With GFN1-xTB (tight binding), we obtain for Ge a volume per atom of 24.4 Å³ per atom. When it is measured, the volume is 22.64 Å³/atom (298 K, diffraction).
With GGA-PBE, we obtain for rhombohedral GeN2Zn (space group R3m) (at 12 GPa) a volume per atom of 11.3 Å³ per atom. When GeN2Zn (Pna21) at ambient pressure is measured, the volume is 11.40 Å³/atom (diffraction).
With GGA-PBE, we obtain for Sc3PTe7 (space group R3m) (at 4 GPa) a volume per atom of 28.9 Å³ per atom.
With MACE-MPA-0+D3(BJ) (machine-learned potential), we obtain for rhombohedral Al6As7Ga (space group R3m) a volume per atom of 22.8 Å³ per atom.
With vdW-DF, we obtain for β-brass (CuZn) a volume per atom of 13.8 Å³ per atom. Experiment gives CuZn (Pm-3m) a volume of 12.77 Å³/atom (diffraction).
With PET-OMAD-S (machine-learned potential), we obtain for orthorhombic Ba2Cu3LaO7 (space group Pmmm) a volume per atom of 13.6 Å³ per atom.
With DFT-LDA, we obtain for AgNiZn (space group P-62m) a volume per atom of 13.5 Å³ per atom.
With PBE+D3(BJ), we obtain for trigonal GaIn2Sb3 (space group P3m1) a volume per atom of 33.4 Å³ per atom.
Calculations on monoclinic CdMgO8Zn6 (space group Cm) (-0.5% biaxial strain in the (001) plane) with GGA-PBEsol yield a volume per atom of 12.2 Å³ per atom.
With DFT-LDA, we obtain for tetragonal C2HgTi2 (space group P4mm) a volume per atom of 15.8 Å³ per atom.
Calculations on tetragonal Ge2HfO8Sn (space group I-4m2) with GGA-PBE yield a volume per atom of 12.0 Å³ per atom.
Calculations on 3R-WS2 (space group R3m) with optB88-vdW yield a volume per atom of 18.4 Å³ per atom. Measurements on it find a volume of 17.74 Å³/atom (diffraction).